DFT results

Within GFN1-xTB (tight binding), Cu4IBr3 in P-43m is found to have a longitudinal sound velocity vl (polycrystalline) of 3.707 km s⁻¹, a shear sound speed (polycrystalline) of 1.629 km s⁻¹ and a Debye temperature derived from elastic moduli of 185.2 K.
Within DFT-PBEsol, P replacing C (site 1 of 2) in epsilon-Fe2N-type W2C (1-in-9 replacement) is found to have a DOS near EF (about ±0.4 eV) of 0.591 states/eV per atom.
Within MACE-MPA-0+D3(BJ) (machine-learned potential), YSc2N3 in Immm (remark: without LO-TO splitting) is found to have a highest-frequency Γ mode without LO–TO splitting of 557 cm-1.
A neutral In antisite on the Mn site in tetragonal InMn2LiTe4 in #121 (32-atom host supercell, chemical potentials taken from the elemental phases) was studied in BLYP (remark: doubtful: it includes the strain energy of another functional's geometry), where its defect formation enthalpy ΔHf equals 0.42 eV.
Within DFT-r2SCAN, As replacing Ge in trigonal Si2CGe in #156 (1-in-9 replacement) is found to have a DOS near EF (about ±0.4 eV) of 0.205 states/eV per atom.
Within DFT-PBE, the (11-20) facet of trigonal ZnHg2S2Se in #156 (4.2 Å thin film) is found to have an ionization potential of 5.74 eV.
zinc-blende CdS in F-43m was studied in PBEsol+D3(BJ), where its Hill shear modulus equals 16.45 GPa, its isotropic Young's modulus in the Voigt–Reuss–Hill (VRH) scheme equals 45.67 GPa, its C11 equals 80.74 GPa, its C12 equals 62.06 GPa, its C44 equals 24.01 GPa and its polycrystalline Poisson's ratio ν (Hill average) equals 0.389. Experimentally, CdS (P63mc) has a Young's modulus of 42 GPa and a Poisson's ratio of 0.364 (isotropic average of measured elastic constants). Experimentally, CdS (hexagonal, P63mc) has a shear modulus of 15 GPa (293 K, polycrystal average from single-crystal data).
hexagonal GaTe in P63/mmc was studied in PBE+D3(BJ), where its DOS near EF (about ±0.2 eV) equals 0.020 states/eV per atom.